First-principles data

LDA run on cubic NbRh3 (Pm-3m) finished: V/N = 13.9 Å3/atom [experiment: volume = 14.34 Å³/atom (diffraction)]
r2SCAN run on natalyite (NaVSi2O6) finished: V/N = 10.7 Å3/atom [experiment: volume = 10.67 Å³/atom (296 K, diffraction)]
vdW-DF3-opt2 run on rock-salt europium sulphide finished: a-axis length = 5.781 Å [experiment: a = 5.97 Å]
r2SCAN+rVV10 run on cubic Laves phase PrPt2 finished: ΔH_f = -1.10 eV per atom
r2SCAN run on zinc-blende ZnSe, on the r2SCAN+D4 structure (remark: of the electrons alone, at long wavelengths) finished: n = 2.53, birefringence = 0.000 [experiment: refractive index = 2.4 (mean value)]
HSE06 run on hexagonal Sc2Al (P63/mmc) finished: a-axis length = 4.893 Å, lattice parameter c = 6.175 Å [experiment: a = 4.888, c = 6.166 Å (Ni2In type, powder, X-ray diffraction)]
HSE06 run on orthorhombic Re2P (Pnma) finished: elastic stiffness constant C33 = 560 GPa, elastic stiffness constant C44 = 243 GPa, elastic stiffness constant C66 = 206 GPa
DD-RSH-CAM with spin-orbit coupling run on rock-salt lutetium(III) nitride, on the r2SCAN structure finished: calculated band-gap energy = 0.83 eV [experiment: band gap = 1.6 eV (rock-salt)]
vdW-DF-cx run on CsCl-type ScPd finished: ΔH_f = -0.91 eV per atom [experiment: formation enthalpy = -178 kJ/mol (give or take 0.023, by direct synthesis calorimetry)]
SCAN run on tetragonal Cs2Ag2TiS4 (P42/mcm) finished: ΔH_f = -1.19 eV per atom
r2SCANh run on KYbW2O8 (C2/c) finished: Yb spin moment = 0.99 μ_B
CAM-B3LYP run on marcasite-type ruthenium diphosphide, on the r2SCAN structure finished: calculated minimum direct band gap = 4.43 eV
AM05 run on wadeite-type potassium tetrasilicate finished: V/N = 12.2 Å3/atom [experiment: volume = 12.00 Å³/atom (diffraction)]
DD-RSH-CAM with spin-orbit coupling run on orthorhombic lanthanum scandium oxide, on the r2SCAN structure finished: calculated minimum direct band gap = 7.19 eV [experiment: band gap = 6.0 eV (onset of optical conductivity)]
revPBE run on orthorhombic Cr3B4 (Immm) finished: ΔH_f = -0.45 eV per atom [experiment: formation enthalpy = -281.2 kJ/mol (orthorhombic, 298 K)]
HSEsol run on NdScO3 (Pnma) finished: electronic part of the relative permittivity (ε_el) = 4.28